Simulation summary

Q: What does optB88-vdW give for WTi2C3 in #8?
A: The calculated band gap is 0.00 eV.

Q: What does HSE06 give for Hf2ZrRh in #123 (+1.6% strain applied along the [110] axis) (remark: without LO-TO splitting)?
A: The highest zone-center phonon frequency is 184 cm⁻¹.

Task: estimate the PBEsol result for Na2CdSiSe4 in #82.
Answer: hole mass (harmonic mean over directions) 1.051 m_e, shear modulus (Hill average) 6.32 GPa, Young's modulus (Hill average) 17.54 GPa, elastic constant C11 51.90 GPa and elastic constant C12 23.76 GPa

Task: estimate the AM05 result for Cs4Cu3Ag in #25.
Answer: volume 37.8 Å³ per atom

Q: What does HSE06 give for BaSrFeTaO6 in F-43m (remark: not the ground state; doubtful)?
A: The calculated band gap is 2.90 eV.

Q: What does PBEsol give for CaMn2P2 in #164 (-1.5% strain applied along the [0001] axis)?
A: The net magnetic moment is 0.65 μB per atom.

Q: What does PET-MAD-S 1.6 (machine-learned potential) give for In2B3As2Sb3 in #44?
A: The elastic Debye temperature is 296.4 K.

Q: What does HSE06+D3(BJ) give for YSeF in #187?
A: The calculated band gap is 2.26 eV.

Task: estimate the vdW-DF-cx result for Cs2ZrCl6 in #164.
Answer: calculated band gap 3.62 eV
Experimentally, Cs2ZrCl6 (Fm-3m) has an optical gap of 4.77 eV (nanostructure, UV-visible absorption onset).

Q: What does r2SCAN give for La4Fe2Zn2BC in #139 (remark: doubtful)?
A: The formation energy is -0.08 eV per atom.

Q: What does WC give for Rb4SSe in #123?
A: The calculated smallest direct gap is 1.959 eV.

Q: What does SCAN+rVV10 give for Mg4RhAu in #123?
A: The volume is 17.2 Å³ per atom.

Task: estimate the MACE-MPA-0 (machine-learned potential) result for SrNiP in #187 (remark: without LO-TO splitting).
Answer: highest zone-center phonon frequency 277 cm⁻¹

Task: estimate the MACE-MPA-0 (machine-learned potential) result for HfZrSbN in P-6m2 (remark: without LO-TO splitting).
Answer: highest zone-center phonon frequency 405 cm⁻¹

Q: What does PBEsol give for MgHfGa2 in P4/mmm (remark: without LO-TO splitting)?
A: The highest zone-center phonon frequency is 300 cm⁻¹.

Q: What does HSE06 give for AuZn5 in #189?
A: The lowest optical phonon at the zone centre (negative if imaginary) is 86.25 cm⁻¹.

Q: What does LDA give for Mg6Se5S in #189?
A: The mean electron effective mass is 0.14 electron masses.

Q: What does LDA give for Ca3MgCu2 in #123 ((100) plane strained biaxially by -1%)?
A: The calculated band gap is 0.00 eV.

Q: What does HSE06 give for AgTaCl6 in #148 (under 0.5 GPa)?
A: The lattice constant a is 6.396 Å, the lattice constant c is 17.50 Å, the density is 4.030 g/cm³, the mean distance to the nearest neighbour is 2.405 Å, the shortest distance from Cl to its first shell of neighbours is 2.353 Å and the longest distance from Cl to its first shell of neighbours is 2.353 Å.

Task: estimate the HISS result for Pt5Ni in #123.
Answer: calculated band gap 0.00 eV

Task: estimate the PET-OMAD-S (machine-learned potential) result for CaGa2Se2Te2 in C2.
Answer: volume 28.7 Å³ per atom

Q: What does PET-OMat-S (machine-learned potential) give for Mg4NiRh in Cmmm (-1% biaxial strain in the (010) plane)?
A: The lowest optical phonon at the zone centre (negative if imaginary) is 121.6 cm⁻¹.

Q: What does r2SCAN+SOC give for AuCuIn2Te4 in #121?
A: The volume is 31.7 Å³ per atom.

Q: What does r2SCAN give for Pt4SeS3 in I-42m?
A: The density is 10.22 g/cm³, the mean distance to the nearest neighbour is 2.336 Å, the lattice constant a is 5.004 Å, the lattice constant c is 12.40 Å, the mean distance from S to its 4 nearest neighbours is 2.337 Å and the mean distance from Se to its 4 nearest neighbours is 2.399 Å.